DFT results

tetragonal Sc-Zn-Cd compound Sc3Zn2Cd (P4/mmm), fixed Sc3Zn2In cell
functional: r²SCAN
electron-phonon resistivity at 300 K: 28 micro-ohm cm

tetragonal Ta-Nb compound Ta2Nb (I4/mmm)
functional: PBEsol
electron-phonon resistivity at 300 K: 15 micro-ohm cm

hexagonal Sr-Au-Ag compound SrAu3Ag2 (P6/mmm)
functional: r²SCAN
electron-phonon resistivity at 300 K: 15 micro-ohm cm

orthorhombic nickel germanide (Pnma)
functional: PBEsol
electron-phonon resistivity at 300 K: 10 micro-ohm cm
measured: NiGe (Pnma): resistivity = 14.6 μΩ cm (film, 73 nm, 295 K)

TaTi2Ru (P4/mmm)
functional: r²SCAN
electron-phonon resistivity at 300 K: 30 micro-ohm cm

PdRh3 (P-6m2)
functional: r²SCAN
electron-phonon resistivity at 300 K: 17 micro-ohm cm

cubic Pd-Ag compound PdAg (Fd-3m)
functional: r²SCAN
electron-phonon resistivity at 300 K: 4 micro-ohm cm

rhombohedral Mo-Ru-Ag-Al compound Mo2Ru4AgAl (R-3m), fixed Mo2Ru4CuAl cell
functional: r²SCAN
electron-phonon resistivity at 300 K: 48 micro-ohm cm

hexagonal CoWP2 (cobalt tungsten phosphide) (P6_3/mmc)
functional: PBEsol
electron-phonon resistivity at 300 K: 26 micro-ohm cm

Li2Cu (I4/mmm)
functional: r²SCAN
electron-phonon resistivity at 300 K: 9 micro-ohm cm

trigonal TiNbP2 (titanium niobium phosphide) (P-3m1)
functional: PBEsol
electron-phonon resistivity at 300 K: 28 micro-ohm cm

orthorhombic Nb-Mo compound Nb5Mo3 (Pmm2)
functional: PBEsol
electron-phonon resistivity at 300 K: 6 micro-ohm cm

tetragonal platinum (Pt) (I4/mmm)
functional: PBEsol
electron-phonon resistivity at 300 K: 4 micro-ohm cm
measured: Pt (Fm-3m): resistivity = 10.6 μΩ cm (wire)

trigonal Li-Y-Al compound LiYAl4 (P-3m1)
functional: r²SCAN
electron-phonon resistivity at 300 K: 32 micro-ohm cm

Sc2NS (R3m)
functional: r²SCAN
electron-phonon resistivity at 300 K: 42 micro-ohm cm

Sr2Pt2Cd (Immm)
functional: PBEsol
electron-phonon resistivity at 300 K: 14 micro-ohm cm